RbBiTe2 (P63/mmc) by PBEsol -> lattice constant a 4.531 Å, lattice constant c 16.98 Å
CoNi2Al3 (P-3m1) by PBEsol -> lattice constant a 4.031 Å, lattice constant c 4.941 Å
Nb2TiC3 (Immm) by PBE -> lattice constant a 3.138 Å, lattice constant b 4.434 Å, lattice constant c 9.410 Å, density 6.841 g/cm³, mean distance to the nearest neighbour 2.201 Å, shortest distance between two atoms 2.194 Å
KLiTa2O6 (R3) by PBEsol -> lattice constant a 5.542 Å, lattice constant c 13.89 Å
Cd2Zn2S3Se (Pm) by r²SCAN -> lattice constant a 6.967 Å, lattice constant b 4.025 Å, lattice constant c 7.015 Å, β of the conventional cell 109.3 °
TiO (P63/mmc), Nb_Ti defect, 1 out of 18 by PBEsol -> lattice constant a 2.751 Å, lattice constant c 5.750 Å, mean distance from the doped site to its 6 nearest neighbours 2.184 Å, change in volume per atom 0.780 %
C15 TaV2 by r²SCAN -> lattice constant a 7.102 Å; vs experimental value: a = 7.16 Å (diffraction)
sinoite (Si2N2O) by r²SCAN -> lattice constant a 8.888 Å, lattice constant b 5.502 Å, lattice constant c 4.856 Å; vs experimental value: a = 8.871, b = 5.491, c = 4.85 Å (diffraction, on the paper's own axes)
ordered Ta0.25Nb0.75N (Imm2) by PBEsol -> lattice constant a 2.931 Å, lattice constant b 11.44 Å, lattice constant c 5.078 Å, density 10.06 g/cm³, mean distance to the nearest neighbour 2.208 Å, shortest distance between two atoms 2.202 Å
As3P (R-3m) by PBEsol -> lattice constant a 7.450 Å, lattice constant c 9.810 Å, density 5.403 g/cm³, mean distance to the nearest neighbour 2.412 Å, shortest distance between two atoms 2.412 Å
ordered W0.5Mo0.5Al5 (P312), Ga_Al defect (site 5 of 5), 1 out of 30 by PBE -> lattice constant a 4.921 Å, lattice constant c 8.876 Å, mean distance from the doped site to its 12 nearest neighbours 2.800 Å, change in volume per atom 0.075 %
cubic perovskite KMgF3, Ag_K defect, 1 out of 7 by PBEsol -> lattice constant a 3.979 Å, mean distance from the doped site to its 12 nearest neighbours 2.800 Å, change in volume per atom -0.867 %
Al2Se3 (Cc) by PBEsol -> lattice constant a 11.66 Å, lattice constant b 6.700 Å, lattice constant c 7.327 Å
Co3Pd (Pmm2), Cu_Co defect (site 3 of 3), 16.7% Cu doping by LDA -> lattice constant a 2.547 Å, lattice constant b 4.053 Å, lattice constant c 4.391 Å, mean distance from the doped site to its 12 nearest neighbours 2.528 Å, change in volume per atom 0.960 %
LaYAl2O6 (R32) by r²SCAN -> lattice constant a 5.320 Å, lattice constant c 12.91 Å
ScAlN2 (C2/m) by PBEsol -> lattice constant a 10.03 Å, lattice constant b 3.024 Å, lattice constant c 5.265 Å
TaMoS4 (P-6m2), under -1% of biaxial strain in the (0001) plane by PBE+D3(BJ) -> lattice constant a 3.194 Å, lattice constant c 12.03 Å
beta-CsSnI3 by PBE -> lattice constant a 8.748 Å, lattice constant c 6.393 Å, density 4.292 g/cm³, mean distance to the nearest neighbour 3.341 Å, mean distance from Sn to its 6 nearest neighbours 3.182 Å; vs experimental value: a = 8.718, c = 6.191 Å (tetragonal perovskite, 350 K)
ordered In0.5Ga0.5As (P1) by r²SCAN -> lattice constant a 4.158 Å, lattice constant b 7.232 Å, lattice constant c 10.99 Å
LiRuGa2 (Fm-3m), Zn substituting for Li, 1 in 8 by PBE -> lattice constant a 6.082 Å, mean distance from the doped site to its 8 nearest neighbours 2.737 Å, change in volume per atom 0.599 %
ZrTi2 (P6/mmm) by PBEsol -> lattice constant a 4.653 Å, lattice constant c 2.975 Å
ordered Sb2S1.5Te1.5 (P1), Bi_Te defect (site 3 of 3), 1 out of 9 by PBE+D3(BJ) -> lattice constant a 4.077 Å, lattice constant b 7.052 Å, lattice constant c 9.851 Å, mean distance from the doped site to its 3 nearest neighbours 3.005 Å, change in volume per atom -0.429 %
SnGeSeTe (R3m), Br_Se defect, 25% Br doping by PBE -> lattice constant a 4.217 Å, lattice constant c 22.67 Å, mean distance from the doped site to its 6 nearest neighbours 3.118 Å, change in volume per atom 2.697 %
ordered ZnSe0.5Te0.5 (R3m), +0.5% biaxial epitaxial strain on (0001), i.e. {111} referred to the cubic parent cell by PBEsol -> lattice constant a 4.166 Å, lattice constant c 20.22 Å